We ran r2SCAN meta-GGA on tetragonal AsS<sub>3</sub>Y<sub>4</sub> (space group #139) and found that its volume is 22.0 Å³/atom.

We ran CHGNet 0.3.0 (machine-learned potential) on trigonal CNb<sub>2</sub> (space group #164) (-1.2% [0001] uniaxial strain) (remark: without LO-TO splitting) and found that its top optical phonon is 399 cm-1.

In experiments on unstrained Se2W (P63/mmc), the volume is 20.15 Å³/atom (diffraction). When 2H-Se<sub>2</sub>W (space group #194) (+3% (0001) biaxial strain) is calculated with optB88-vdW, the volume is 22.5 Å³/atom.

When tetragonal AgAsSc<sub>2</sub>Se<sub>2</sub> (space group #119) is calculated with WC, the computed band gap is 0.99 eV.

We ran r2SCAN meta-GGA on tetragonal AgMoNi<sub>2</sub> (space group #139) and found that its volume is 13.2 Å³/atom.

When tetragonal CoHf<sub>4</sub>Zn (space group #123) is calculated with r2SCAN meta-GGA, the computed band gap is 0.00 eV.

We ran HSE06 hybrid DFT on trigonal In<sub>4</sub>N<sub>3</sub>Sb (space group #156) and found that its density of states within about 0.2 eV of the Fermi level is 0.155 states/eV per atom.

We ran DFT (PBEsol) on Cu2Sb-type AlGeMn (space group #129) (ε<sub>biax</sub> = +2% in the (110) plane, all other strains zero) (remark: without LO-TO splitting) and found that its top optical phonon is 310 cm-1.

When rhombohedral BaLaTe<sub>2</sub> (space group #166) (-1% (0001) biaxial strain) is calculated with r2SCAN meta-GGA, the volume is 38.0 Å³/atom.

We ran rVV10 on hexagonal HfTe<sub>2</sub> (space group #186) (at 4.5 gigapascals) (remark: without LO-TO splitting) and found that its top optical phonon is 191 cm-1.

When cubic AgHfMgZn (space group #216) is calculated with HSE06 hybrid DFT, the elastic constant C44 is 66.48 GPa, the Poisson's ratio (Hill average) is 0.296, the longitudinal speed of sound in a polycrystal is 4.217 km/s, the transverse speed of sound in a polycrystal is 2.269 km/s and the elastic Debye temperature is 286.7 K.

We ran r2SCAN meta-GGA on cubic ordered GaP<sub>0.75</sub>Sb<sub>0.25</sub> (space group #215) and found that its lattice constant a is 5.622 Å, its density is 4.612 g/cm³ and its mean distance to the nearest neighbour is 2.417 Å.

When monoclinic Ni<sub>6</sub>Sc<sub>4</sub>TiV (space group #12) is calculated with r2SCAN meta-GGA (remark: without LO-TO splitting), the top optical phonon is 282 cm-1.

Experiment gives AuCu (P4/mmm) a volume of 14.39 Å³/atom (diffraction). When orthorhombic AuCu (space group #51) is calculated with DFT-LDA, the volume is 14.0 Å³/atom.

We ran r2SCAN meta-GGA on trigonal ordered AlAs<sub>0.5</sub>Sb<sub>0.5</sub> (space group #156) and found that its hole mass (harmonic mean over directions) is 0.262 m_e.

When tetragonal AgSn<sub>3</sub>Sr (space group #107) is calculated with vdW-DF, the energy of formation is -0.28 eV/atom.

When orthorhombic SSe<sub>2</sub>TeZn<sub>4</sub> (space group #38) is calculated with DFT-LDA, the energy of formation is -0.64 eV/atom.

We ran r2SCAN meta-GGA on NbNi3Al4 (space group Pm) (remark: without LO-TO splitting) and found that its top optical phonon is 421 cm-1.

When tetragonal AlNaO<sub>2</sub> (space group #122) (in the NaGaO<sub>2</sub> lattice) is calculated with AK13, the computed smallest direct gap is 6.944 eV.

We ran MACE-MPA-0+D3(BJ) (machine-learned potential) on CsScS2 (space group P63/mmc) and found that its volume is 25.2 Å³/atom.

We ran PET-MAD-S 1.6 (machine-learned potential) on tetragonal Cd<sub>2</sub>GeS<sub>4</sub> (space group #82) (in the Cd<sub>2</sub>GeSe<sub>4</sub> lattice) (remark: without LO-TO splitting) and found that its top optical phonon is 343 cm-1.

We ran vdW-DF3-opt2 on orthorhombic AgAlLaZn<sub>2</sub> (space group #44) and found that its density of states within about 0.2 eV of the Fermi level is 0.685 states/eV per atom.

We ran WC on Cr3Si-type PtV<sub>3</sub> (uniaxial strain ∥ [110]: +1.5%, transverse dimensions constant) and found that its density of states within about 0.2 eV of the Fermi level is 1.478 states/eV per atom.

When Be2ZnSe3 (space group Cc) (+3.6% biaxial strain in the (001) plane, other dimensions held) is calculated with r2SCAN meta-GGA, the energy relative to the unstrained cell is 26.49 meV/atom and the mean in-plane stress, positive in tension is 5.745 GPa.